Compound, Symmetry, Case, experiment, Functional, Calculated smallest direct gap [eV]
pyrochlore Bi2Sn2O7, Fd-3m, +2% uniaxial strain along [001], -, DFT (PBE), 2.849
wurtzite Si0.5Ge0.5, -, -, -, DFT (PBEsol), 0.404
CdI2-type HfSe2, -, -, "smallest direct gap 2.02 eV (1T, reflectivity)", LDA (VWN), 1.257
Na2CdSnSe4, C2/m, -, -, hybrid DFT (HSE06), 1.078